First-principles data

| compound | symmetry | experiment | method | equilibrium volume at room temperature (r2SCAN + phonons) [Å^3/atom] |
|---|---|---|---|---|
| cubic magnesium monosulfide | F-43m | MgS (Fm-3m): volume 17.61 Å³/atom (diffraction) | r2SCAN+rVV10, at 300 K with vibrations | 22.69 |
| Ti3AlN2 MAX phase | - | - | r2SCAN, at 300 K with vibrations | 11.97 |
| L10 CuNi | - | - | r2SCAN, at 300 K with vibrations | 11.04 |
| rhombohedral Nd3PS3 | R3c | - | r2SCAN, at 300 K with vibrations | 23.34 |
| breithauptite (nickel monoantimonide) | - | volume 17.22 Å³/atom (diffraction) | r2SCAN, at 300 K with vibrations | 17.35 |
| tetragonal TiZrN | I41md | - | r2SCAN, at 300 K with vibrations | 14.75 |
| trigonal CaAs2O6 | P-31m | - | r2SCAN, at 300 K with vibrations | 11.61 |
| orthorhombic GaY3O6 | Cmc21 | - | r2SCAN, at 300 K with vibrations | 13.41 |
| V-phase Ni4Nb4Si7 | - | - | r2SCAN, at 300 K with vibrations | 13.20 |
| CuGeAsTe | R3m | - | r2SCAN+rVV10, at 300 K with vibrations | 24.41 |
| Fe5Pd7 | C2/m | - | r2SCAN, at 300 K with vibrations | 14.16 |
| GaAlSb2 | R3m | - | r2SCAN+rVV10, at 300 K with vibrations | 29.01 |